1. Al2SrC2 (space group P-3m1): PBEsol (remark: without LO-TO splitting) ω_max(Γ) 558 cm-1
2. HfZnN2 (space group R-3m): GAM (remark: without LO-TO splitting) ω_max(Γ) 594 cm-1
3. GeSc2STe3 (space group R3m), +1% biaxial strain in the (0001) plane: r2SCAN+rVV10 (remark: without LO-TO splitting) ω_max(Γ) 282 cm-1
4. MgGa2PbN4 (space group I-42m): PET-OMAD-S (machine-learned potential) (remark: without LO-TO splitting) ω_max(Γ) 592 cm-1
5. PdY3Ba (space group Pm-3m): PET-OMat-S (machine-learned potential) (remark: without LO-TO splitting) ω_max(Γ) 188 cm-1
6. NaAgAl2S4 (space group I-4), -2% biaxial strain in the (001) plane: HISS (remark: without LO-TO splitting) ω_max(Γ) 456 cm-1
7. L12 Pd3Pt: LDA (remark: without LO-TO splitting) ω_max(Γ) 231 cm-1
8. CaSrBr4 (space group Cmmm): r²SCAN (remark: without LO-TO splitting) ω_max(Γ) 189 cm-1
9. Pb3SnS2Se2 (space group Cmmm), at 4 GPa: r²SCAN (remark: without LO-TO splitting) ω_max(Γ) 236 cm-1
10. Ta2Si (space group I4/mcm): MACE-MPA-0 (machine-learned potential) (remark: without LO-TO splitting) ω_max(Γ) 377 cm-1
11. Co4ZrMg (space group F-43m): MACE-MPA-0 (machine-learned potential) (remark: without LO-TO splitting) ω_max(Γ) 272 cm-1
12. Cs2AgSbCl6 double perovskite (space group Fm-3m): PBEsol (remark: without LO-TO splitting) ω_max(Γ) 269 cm-1; vs lab value: highest zone-centre phonon 288 cm⁻¹ (powder, Raman)
13. PbSe2 (space group I4/mcm), +0.75% biaxial strain in the (001) plane: LDA (remark: without LO-TO splitting) ω_max(Γ) 258 cm-1
14. Ge4SSeTe2 (space group R-3m): PBEsol (remark: without LO-TO splitting) ω_max(Γ) 210 cm-1
15. Ti3PtN (space group Pm-3m): HSE06 (remark: without LO-TO splitting) ω_max(Γ) 689 cm-1
16. Li9NS3 (space group Pm-3m): PET-OMat-S (machine-learned potential) (remark: without LO-TO splitting) ω_max(Γ) 592 cm-1